Crystal, Space group, System, observed, Theory, Result
Ca₃CdO₄, #166, -, -, r2SCAN, electronic permittivity by r2SCAN 3.87
LuVIr₂Sb₂, #122, -, -, HSE06, net moment 0.0 μB/atom
τ-Ti₃Ni₂₀B₆, -, -, -, r2SCAN, "spin polarisation of the current, negative for the minority spin 0.00 %; lowest plasma frequency of any direction 2.45 eV; highest plasma frequency of any direction 2.45 eV; resistivity times mean free path 15.7 10⁻¹⁶ Ω m²; resistivity times mean free path, along the best axis 15.7 10⁻¹⁶ Ω m²; resistivity times mean free path, along the worst axis 15.7 10⁻¹⁶ Ω m²"
HgCdTe₂, #115, -, -, r2SCAN+rVV10, shear modulus 13 GPa; Young's modulus 37 GPa
Mg₇Ge₂Bi₂, #115, -, -, HSE06, volume 26 Å³/atom
rhombohedral perovskite potassium niobium oxide, -, -, "KNbO3 (orthorhombic perovskite, Amm2): formation enthalpy = -1336 kJ/mol (powder, 298 K, oxide melt solution calorimetry with thermochemical cycle)", r2SCAN, energy of formation -2.8 eV/atom
ZnGa₂SnAs₄, #121, -, -, HSE06+D3, theoretical least direct gap 1.19 eV; density 5.57 g/cm³
RbMn₄O₈, #8, -, -, r2SCAN, density 5.08 g/cm³; energy above competing phases 5 meV/atom; cohesive energy 4.88 eV/atom
(C₂H₆)(CH₄)(HCl)₂(PBrF₂), #1, -, -, HSE06, theoretical band gap 6.2 eV
Fe₂SiO₄ (ferrous orthosilicate), #62, -, -, r2SCAN+U, net moment 0.0 μB/atom
Mo₄BS₈Br₃(0001) surface, #174, -, -, r2SCAN+D3, surface energy 0.1 J/m2
PdTe (palladium monotelluride), #160, spin-orbit: if heavy, -, "the Boltzmann equation for a metal (r2SCAN, scaled by Ziman's formula, with PBEsol's spin-orbit correction)", "phonon-limited resistivity at 77 K by Ziman's formula in r2SCAN, with any correction for spin-orbit coupling 6.93 μΩ cm"
Bi₂In₃Sb₄S₁₂Cl₃, #12, -, -, r2SCAN+rVV10, net moment 0.0 μB/atom
LaSiI, #164, -, -, r2SCAN, shear modulus 8 GPa; Young's modulus 21 GPa
ZrNb3In2C2, P3m1, -, -, isotropic Eliashberg theory in r2SCAN, "superconducting temperature by isotropic Eliashberg theory in r2SCAN, with any correction for spin-orbit coupling 0.0 K"
CsMg₆Al₅Te₁₄, #1, -, -, r2SCAN, bulk modulus 26 GPa